compound, space group, case, functional, remark, result, experiment
triclinic C3H6N8, "P-1, #2", pressurized to 4 GPa, r2SCAN+D3(BJ), -, longest center-to-vertex distance in the C coordination polyhedron 1.384 angstrom; volume change -11.71 %, -
BaSnO3, P4/mmm, on the lattice of BaTiO3, WC, -, direction-averaged hole mass mh (harmonic mean) 0.904 m_e, -
Cu2Bi2ZrO4Se2, I4/mmm, -, rev-vdW-DF2, -, average volume per atom 15.5 A^3/atom, -
hexagonal Ga3Al3Zn2Fe, "P-62m, #189", -, PBEsol, -, a-axis lattice constant 7.085 angstrom; lattice constant c 3.119 angstrom; crystal density 5.839 g/cm3; average nearest-neighbor distance 2.537 angstrom, -
rhombohedral WY6O12, "R-3, #148", pressurized to 8 GPa, PBEsol, -, E_onset (α = 10 μm⁻¹) 3.654 eV; spectral reflectance at 589 nm 16.11 %; n at 589 nm 2.341; 589 nm extinction coefficient 0.000; n at 193 nm 2.509; 193 nm extinction coefficient 0.718, -
tetragonal PbCoZrLi, "P42/mmc, #131", -, PBEsol, -, magnetic moment 0.12 Bohr magnetons per atom, -
Li2Ba7Cd2P12O40, P-1, -, PBEsol, -, total (electronic + ionic) dielectric constant 9.1, -
rhombohedral krypton, "R-3m, #166", -, HSE06+D3, -, crystal density 2.496 g/cm3; average nearest-neighbor distance 4.287 angstrom; a-axis lattice constant 4.288 angstrom; lattice constant c 31.51 angstrom; smallest separation between any krypton atom and another atom 4.286 angstrom, "Kr (solid, Fm-3m): density = 3.09 g/cm³ (solid, cryogenic)"
CrGaF6, R-3, -, PBEsol+SOC, -, magnetic moment 0.37 Bohr magnetons per atom, -
tetragonal Au3Pd4Cr, "I4/mmm, #139", "AFM, alternating (110) planes", r2SCAN, doubtful: it includes the strain energy of another functional's geometry, energy referenced to the state obtained from a ferromagnetic (FM) initial guess -5.12 meV per Cr atom, -
BaLaNiSbO6, Cm, at 2 GPa, PBEsol, doubtful, direction-averaged hole mass mh (harmonic mean) 1.581 m_e, -
hexagonal GaNbHfC, "P-6m2, #187", -, AM05, -, N(E) within ~0.2 eV of EF 0.295 states/eV per atom, -
orthorhombic IrSeBr, "Pmmn, #59", fixed IrSBr cell, HSE06+D3(BJ), -, calculated bandgap energy 0.88 eV, -
cubic potassium metaniobate, "Pm-3m, #221", uniaxial [001] strain of -1%, PBEsol, -, average volume per atom 12.5 A^3/atom, unstrained KNbO3 (P4mm): volume = 12.98 Å³/atom (diffraction)
tetragonal Pd5YSe, "P4/mmm, #123", -, HSE06, doubtful: it includes the strain energy of another functional's geometry, heat of formation -0.79 eV atom⁻¹, -
orthorhombic GaY2ScN4, "Cmmm, #65", fixed ScIn2GaN4 cell, HSE06, -, calculated minimum direct band gap 1.393 eV; direction-averaged hole mass mh (harmonic mean) 0.425 m_e, -
C5H5FIN, P21/m, at 1.5 GPa, rVV10, doubtful, electron effective mass 1.44 m_e, -
La2AlLuO6, Pm, "+2% uniaxial strain along [001], other dimensions held", r2SCAN, doubtful, direction-averaged hole mass mh (harmonic mean) 3.125 m_e, -
cubic HgPd7, "Fm-3m, #225", -, PBEsol, -, vL (polycrystal) 4.477 km s⁻¹; transverse elastic wave velocity in the polycrystal 2.031 km s⁻¹; Debye temperature (elastic) 275.6 K, -
monoclinic Pt3CoCa2, "C2/m, #12", -, r2SCAN, -, magnetic moment 0.00 Bohr magnetons per atom, -
monoclinic Nb2PtTe6, "C2/m, #12", -, rev-vdW-DF2, -, heat of formation -0.40 eV atom⁻¹, -
monoclinic C12H6Se6, "C2/c, #15", -, vdW-DF3-opt1, -, electron effective mass 2.45 m_e, -
triclinic ZnCd2MgSe4, "P1, #1", -, PET-OMAD-S+D3(BJ) (machine-learned potential), -, K0 56 GPa, -
cubic RuZr3, "Pm-3n, #223", -, r2SCAN, -, spectral reflectance at 589 nm 65.90 %; n at 193 nm 1.423; 193 nm extinction coefficient 2.352, -
monoclinic SnPbSeTe, "P2/m, #10", -, r2SCAN, -, average volume per atom 31.2 A^3/atom, -
WRu5Al4, P4/mmm, -, PET-OMat-S (machine-learned potential), -, average volume per atom 13.9 A^3/atom, -
monoclinic TlPdSe, "C2/m, #12", -, OFR2, doubtful: it includes the strain energy of another functional's geometry, heat of formation -0.35 eV atom⁻¹, -
orthorhombic PtPd7Re, "Imm2, #44", -, PET-OMat-S (machine-learned potential), -, average volume per atom 15.2 A^3/atom, -
monoclinic PbSr2B3P3O15, "C2, #5", -, PBEsol, -, average volume per atom 11.7 A^3/atom, -
cubic BiMg6SbN, "F-43m, #216", -, r2SCAN, -, N(E) within ~0.2 eV of EF 0.451 states/eV per atom, -
monoclinic Zn2CaCs2S4, "C2/m, #12", uniaxial [010] strain of +2%, HSE06, -, longest center-to-vertex distance in the Zn coordination polyhedron 2.457 angstrom; avg. transverse strain εT -0.459 %, -
brownmillerite barium indium oxide, -, uniaxial [010] strain of +2%, PBEsol, -, electron effective mass 0.25 m_e, -